At the HSE06@PBE level, Br3Li6N [I4/m, #87] shows a calculated band gap Eg of 3.36 eV.
According to GGA-PBE, a sheet of SnSe (+0.75% biaxial strain in its plane) has a calculated band gap Eg of 0.83 eV.
According to GGA-PBE, GaNbO6Pb2 [P4/mmm, #123] (on the lattice of Pb2InNbO6) has a calculated band gap Eg of 1.54 eV.
At the r2SCAN+rVV10 level, titanium(IV) sulfide [P-3m1, #164] (+3% biaxial strain in the (0001) plane, other dimensions held) shows a calculated band gap Eg of 0.00 eV. Measurements on unstrained TiS2 (C6 (CdI2 type), P-3m1) find an optical gap of 0.7 eV (298 K, near-stoichiometric, slightly Ti-rich).
At the RPBE level, BaO12P4Sr [P2/m, #10] shows a calculated band gap Eg of 5.51 eV.
According to r²SCAN, CMg6NZn2 [P4/mmm, #123] has a calculated band gap Eg of 0.00 eV.
According to GGA-PBEsol, CdO7Si2Sn [C2, #5] (-1.5% biaxial strain in the (001) plane) has a calculated band gap Eg of 2.57 eV.
According to PBE+D3(BJ), a sheet of antimony(III) telluride (-0.5% biaxial strain in its plane) has a calculated band gap Eg of 0.80 eV.
According to HSE06@PBE, B2 rubidium fluoride has a calculated band gap Eg of 8.00 eV. As measured, RbF (cubic NaCl, Fm-3m) has a band gap of 10.0 eV.
At the PBE0@PBE level, H4Mg3O5 [P-3m1, #164] shows a calculated band gap Eg of 6.79 eV.
At the PBE+U level, SnSi3O8 [C2/m] shows a calculated band gap Eg of 2.91 eV.
According to HSE06@PBE, CdHgMgSe3 [P3m1, #156] (+1.6% biaxial strain in the (11-20) plane) has a calculated band gap Eg of 0.92 eV.
At the HSE06@PBE level, beta-CdH2O2 (-1.5% uniaxial strain along [0001], other dimensions held) shows a calculated band gap Eg of 3.21 eV. Measurements on CdH2O2 (P-3m1) find a band gap of 4.45 eV (nanostructure, 40 nm, optical absorption).
At the GGA-PBEsol level, HfSi3O8 [C2/m] (on the lattice of GeSi3O8) shows a calculated band gap Eg of 3.57 eV.
At the r2SCAN+D3(BJ) level, Hf3Se8Ti [C2/m, #12] (+3% shear strain between [100] and [010]) shows a calculated band gap Eg of 0.30 eV.
At the GGA-PBE level, Hf2GeSiTe8 [Pmmm] shows a calculated band gap Eg of 0.00 eV.